compound  space group  case  theory  remark  result  lab value
rubidium indium telluride RbInTe2  I4/mcm, No. 140  (101) facet, film thickness 5.6 Å  PBEsol  -  electron affinity (EA) 2.54 eV  -
Cu2Al3 intermetallic  Immm, No. 71  -  PBE  -  computed band-gap energy 0.00 eV  -
RbNaH2  P4/mmm  -  PBEsol  -  average high-frequency dielectric constant 3.215; polarization-averaged long-wavelength refractive index 1.793; birefringence n_∥ − n_⊥ relative to the optic axis -0.020  -
orthorhombic Cu2GeSe3  -  -  LDA  -  average volume per atom 21.3 Å³ per atom  Cu2GeSe3 (Cc): volume 21.48 Å³/atom (293 K, diffraction)
Fe2CoNi  Cmcm  (001) surface, 8.2 Å film  PBEsol  -  WF 4.82 eV  -
6H-ZnS  -  -  HSE06@PBE  -  computed direct gap E_g,dir 3.187 eV  band gap 3.84 eV (6H)
TiRhCoAl intermetallic  P4mm, No. 99  V_Al^{0} defect, 32-atom cell, μ_i = μ_i(pure element)  vdW-DF2  doubtful: it includes the strain energy of another functional's geometry  formation enthalpy 1.09 eV  -
BiSb3Se3Te3  Cm, No. 8  nanosheet, 1-layer  HSE06@PBE  doubtful  electron affinity (EA) 4.43 eV  -
titanium iridium oxide TiIrO4  Cmmm, No. 65  -  r2SCAN  -  average volume per atom 10.6 Å³ per atom  -
LiYAlSi2  Imm2  (100) surface, 6.0 Å film  PBE  -  density of states within about 0.2 eV of the Fermi energy 0.537 states/eV per atom  -
ordered Hf0.8Zr0.2N  Cm, No. 8  V_Hf^{0} defect (site 1 of 4), periodic cell with 30 atoms  PBEsol  -  density of states within about 0.4 eV of the Fermi energy 0.303 states/eV per atom  -
ordered Sn0.125Ge0.125Si0.75O2  Fmmm, No. 69  -  r2SCAN  doubtful: it includes the strain energy of another functional's geometry  ΔE_mix vs. Pmmm GeSi3O8 and Pmmm SnSi3O8 -1.568 meV/atom  -
kesterite Cu2ZnSnS4  -  Nb_Sn defect, sublattice concentration 1/4  PW91  doubtful: the moment doesn't fit the electron count, so bands are partly filled on this k-mesh  net spin magnetic moment per cell 0.788 μ_B; maximum local spin moment 0.603 μ_B  -
TaNbSe2Te2  P-6m2  V substituting for Nb, 1 in 4  PBE+D3(BJ)  -  density of states within about 0.4 eV of the Fermi energy 0.705 states/eV per atom; spin polarization near the Fermi level -9.83 %; net spin magnetic moment per cell 2.784 μ_B; maximum local spin moment 1.268 μ_B  -
HfTiO4  Pc  neutral O vacancy (site 2 of 4), 24-atom cell  optB88-vdW  -  computed largest gap near E_F 2.571 eV; computed HOMO-LUMO energy gap ΔE_HL 0.403 eV  HfTiO4 (orthorhombic, Pbcn): optical gap 3.42 eV (film, annealed, indirect allowed transition, XPS Hf:Ti 0.38:0.62, optical absorption)
zinc-blende AlP  F-43m  (110) surface, 5.8 Å film  HSE06  -  valence band maximum below the vacuum level 6.07 eV  -